Calculated properties

Formula & Symmetry & System & experiment & Method & Remark & Calculated E$_{gap}$ [eV] \\
\hline
Ba2Mg4Se5S & C2 & - & - & DFT-LDA & - & 1.50 \\
scheelite SrWO$_{4}$ & I4$_{1}$/a, tetragonal & +1.5% axial strain in the [110] direction & - & HSE & - & 6.04 \\
Ba$_{3}$CaFeRuO$_{9}$ & P3m1, trigonal & - & - & v2-sregTM & doubtful: the gap is so narrow that the bands may be crossed or inverted & 0.03 \\
chalcopyrite AgAlTe$_{2}$ & - & +1.6% axial strain in the [110] direction & unstrained AgAlTe2 (I-42d): band gap 2.3 eV & HLE16 & - & 1.87 \\
L12 NbRu$_{3}$ & Pm$\bar{3}$m, cubic & -2.4% equibiaxial strain in (111) & unstrained NbRu3 (phase not stated): band gap 0 eV (a metal, no gap) & HSE & - & 0.00 \\
Ag$_{3}$AsO$_{4}$ & P$\bar{4}$3n, cubic & - & band gap 1.6 eV (powder) & HSE & - & 1.32 \\
TiVW$_{6}$ & P4/mmm, tetragonal & - & - & HISS+SOC & - & 0.00 \\
CaNiPdSi$_{2}$ & I$\bar{4}$m2, tetragonal & - & - & DFT-LDA & - & 0.00 \\